crystal	space group	case	theory	remark	result	observed
TaNbSe2Te2	Cm	sheet, 1 layer	LDA	doubtful	electron work function 5.29 eV	-
3R-WS2	R3m	sheet, 3 layers	PBE+D3(BJ)	-	energy of cleavage 0.58 J m⁻²	-
tetragonal gamma-lithium aluminum oxide(001)	-	t_film = 7.8 Å	PBE0@PBE	-	VBM depth below vacuum 8.02 eV	-
silica(010)	Pna2₁	t_film = 7.1 Å	LDA	-	VBM depth below vacuum 8.39 eV	SiO2 (amorphous): ionisation energy = 9.4 eV
diamond-cubic germanium(001)	Fd3̄m	H-passivated thin film, t = 17.3 Å	PBE	-	centre-to-centre vertical distance between the film's highest and lowest atoms other than hydrogen 15.71 Å; d_min (non-H atoms only) 2.472 Å	-
Nowotny–Juza CdLiAs(110)	-	t_film = 11.2 Å	PBEsol	-	VBM depth below vacuum 4.26 eV	-
AgRbF₃	I4/mcm	-	r2SCAN	-	density ρ 5.036 g/cc; mean nearest-neighbour (NN) spacing 2.320 Å; cell parameter a 6.171 Å; lattice constant c 8.670 Å; mean Rb–neighbor distance (12 nearest neighbors) 3.079 Å	a = 6.339, c = 8.437 Å (tetragonal distorted perovskite, 300 K, powder XRD)
AuCu3-type Ga₃Lu(111)	-	t_film = 7.2 Å	r2SCAN	doubtful	electronic DOS in a window of about ±0.2 eV centered on the Fermi energy 0.480 states/eV per atom	-
HfZrO4	-	(010) film, about 10 Å thick (on the ordered crystal's own axes), with S for the outermost O	rev-vdW-DF2	-	VBM depth below vacuum 7.24 eV	-
ordered In₀.₈Ga₀.₂P	Cm	neutral Ga interstitial (Gaᵢ), 30-atom simulation cell	PW91	-	calculated max. energy gap near E_F 0.411 eV; calculated energy of the lowest unoccupied state relative to the highest occupied state 0.000 eV	undoped In0.8Ga0.2P (alloy, F-43m): band gap = 1.54 eV (single crystal, 300 K, direct, absorption)
W2MoTe2S2Se2	-	sheet	HSE06@PBE	-	calculated band gap 1.84 eV	-
Hg₂CdTe₃	P3m1	neutral Cd vacancy (V_Cd), pure-element reservoirs, 24-atom supercell	PET-OMAD-S (machine-learned potential)	-	formation energy 2.15 eV	-